Crystal; Space group; System; Functional; Remark; Result; experiment
ordered Ge0.7Si0.3; R3m, no. 160; biaxially strained by +0.5% in the (11-20) plane; GFN1-xTB (tight binding); -; "E(ε) − E(0) 0.520 meV/atom; mean in-plane stress (negative in compression) 0.692 GPa"; -
W2MoO9; Cmmm, no. 65; biaxially strained by -1% in the (001) plane; PBE; -; "largest W–ligand distance in the first coordination shell 1.917 Å; ε⊥ (normal to the (001) plane) 0.118 %"; -
AlBNAs; P-6m2; at 4.5 GPa; PET-OMAD-S+D3(BJ) (machine-learned potential); -; softest optical mode frequency at q = 0 (negative if unstable) -213.7 cm-1; -
AgCo3; Pmmm, no. 47; -; PBEsol; -; softest optical mode frequency at q = 0 (negative if unstable) 123.6 cm-1; -
ZnSO4; Pnma, no. 62; -; PBEsol; -; cell volume per atom 11.4 A^3/atom; volume = 11.48 Å³/atom (diffraction)
Sr2TiSnO6; P4/mmm, no. 123; -; PBE; -; "volumetric mass density 5.562 g cm⁻³; mean nearest-neighbour distance 2.155 Å; a 5.687 Å; lattice parameter c 4.041 Å; average distance from the Sr site to its 8 nearest neighbors 2.847 Å"; -
akimotoite (MgSiO3); R-3; -; PBE+D3(BJ); doubtful: it includes the strain energy of another functional's geometry; enthalpy of formation -2.72 eV per atom; formation enthalpy = -1490 kJ/mol (ilmenite, 298 K)
Sr2WReO6; Fm-3m; -; MACE-MPA-0 (machine-learned potential); -; softest optical mode frequency at q = 0 (negative if unstable) -161.3 cm-1; -
CuIn; Pm-3m, no. 221; -; PBE; doubtful; ⟨vF⟩ 11.34 10⁵ m/s; -
Co3NiTe4; P2/m, no. 10; -; PBE; -; electronic DOS in a window of about ±0.2 eV centered on the Fermi energy 0.917 states/eV per atom; -
K2PdC2; P-3m1, no. 164; +2.4% strain along [0001], no Poisson relaxation; rSCAN; -; theoretical Eg^dir 1.714 eV; unstrained K2PdC2 (P-3m1): smallest direct gap = 2.55 eV (powder, diffuse reflectance)
ZrAgZnC2; I-4m2, no. 119; P = 6 GPa; LDA; -; softest optical mode frequency at q = 0 (negative if unstable) -52.38 cm-1; -
TiO2; P6_222, no. 180; +2% biaxial strain in (10-10), no Poisson relaxation; PBE; -; "mean nearest-neighbour distance 1.838 Å; minimum first-shell coordination distance d_min of O 1.837 Å; largest O–ligand distance in the first coordination shell 1.842 Å"; -
zincochromite (ZnCr2O4); -; biaxially strained by +2.4% in the (001) plane; PBE; not the ground state; theoretical band gap Eg 0.96 eV; -
TaNbGa6; P4/mmm; -1.5% biaxial strain in the (001) plane; PET-OMat-S (machine-learned potential); -; "E(ε) − E(0) 7.143 meV/atom; mean in-plane stress (negative in compression) -4.904 GPa"; -
LiCuIn2Se4; I-4, no. 82; -; PBE; -; "a 5.929 Å; lattice parameter c 11.90 Å; volumetric mass density 4.892 g cm⁻³; mean nearest-neighbour distance 2.511 Å"; -
La2CoNi7Zn2; P-6m2, no. 187; +3% biaxial strain in (0001), no Poisson relaxation; PBEsol; -; "mean nearest-neighbour distance 2.528 Å; minimum first-shell coordination distance d_min of Zn 2.471 Å; largest Zn–ligand distance in the first coordination shell 2.490 Å"; -
ordered PbS0.2Te0.8; I4/mmm, no. 139; under uniaxial strain of +1.5% in the [100] direction; GFN1-xTB (tight binding); -; "E(ε) − E(0) 0.505 meV/atom; uniaxial stress (+ tensile, − compressive) 0.456 GPa"; -
LaSnRuTiO6; F-43m, no. 216; -; PW91; -; net spin moment 0.09 μB/atom; -
Rb3MnF6; I4/mmm, no. 139; -; PBEsol; -; cell volume per atom 18.7 A^3/atom; -
ordered Sn0.25Ge0.375Si0.375; P3m1, no. 156; P = 4 GPa; GFN1-xTB (tight binding); -; softest optical mode frequency at q = 0 (negative if unstable) 12.94 cm-1; -
MgZnO2; C2/m; -; HSE06@PBE; -; theoretical band gap Eg 3.88 eV; MgZnO2 (alloy, P63mc): band gap = 4.5 eV (film)
ordered GaP0.375As0.625; P2, no. 3; under uniaxial strain of -1.5% in the [100] direction; CHGNet 0.3.0 (machine-learned potential); -; cell volume per atom 22.4 A^3/atom; -
Al2Ru; Fm-3m, no. 225; -; PBEsol; -; "volumetric mass density 5.242 g cm⁻³; mean nearest-neighbour distance 2.517 Å; a 5.813 Å; average distance from the Ru site to its 8 nearest neighbors 2.517 Å"; Al2Ru (Fddd): density = 6.206 g/cm³ (X-ray)
ordered InTe0.5Se0.25S0.25; Cm, no. 8; -; PBE; -; me* 0.76 m_e; -
BeCd2Se2Te; P3m1, no. 156; -; PET-OMAD-S (machine-learned potential); -; cell volume per atom 26.0 A^3/atom; -
Hf3W3Ti2C4; P3m1, no. 156; -; PBE; doubtful: it includes the strain energy of another functional's geometry; enthalpy of formation -0.22 eV per atom; -
Ca2ZnO3; Immm, no. 71; biaxially strained by +1.2% in the (001) plane; PBEsol; -; "E(ε) − E(0) 2.857 meV/atom; mean in-plane stress (negative in compression) 3.038 GPa"; -
Sr3HfMn2O9; P4/mmm; on the lattice of Sr3HfTi2O9; PBE; -; "mean nearest-neighbour distance 2.125 Å; average distance from the Mn site to its 6 nearest neighbors 1.981 Å"; -
ordered Ge0.125Si0.875; P-43m, no. 215; under uniaxial strain of +2% in the [111] direction; MACE-MPA-0 (machine-learned potential); -; softest optical mode frequency at q = 0 (negative if unstable) 130.8 cm-1; -
4H-SiC; P6_3mc, no. 186; biaxially strained by -0.75% in the (0001) plane; LDA; -; cell volume per atom 10.0 A^3/atom; unstrained SiC (R3m): volume = 10.34 Å³/atom (diffraction)
ScTaO4; Pnc2; +1.6% uniaxial strain along [001]; HSE06+D3(BJ); -; theoretical band gap Eg 5.20 eV; -